Computed values

CaCu₄In (F4̄3m) was studied in MS1, where its volume per atom equals 15.4 Å³/atom.
Zr₄VB₃N₂ (R3̄m) was studied in DFT (PBEsol), where its volume per atom equals 12.3 Å³/atom.
Within DFT (PBEsol), Cs2CaMn2Te4 (C2/m) (+1.6% biaxial strain in the (010) plane) is found to have a volume per atom of 35.4 Å³/atom.
Within HSE06+D3(BJ), C14H14N4O4 (P-1) is found to have a volume per atom of 9.5 Å³/atom. Experimentally, it has a volume of 9.93 Å³/atom (298 K, diffraction).
VNi7 (Fm-3m) (+2% biaxial strain in the (001) plane) was studied in MEAM (force field), where its volume per atom equals 11.8 Å³/atom.
Within r2SCAN meta-GGA, La₃Pd₄Pb₄ (Immm) is found to have a volume per atom of 25.6 Å³/atom.
SrGeBr₆ (Fm3̄m) was studied in SOGGA, where its volume per atom equals 40.6 Å³/atom.
Within DFT (PBEsol), La2NiCu (P21/m) is found to have a volume per atom of 22.9 Å³/atom.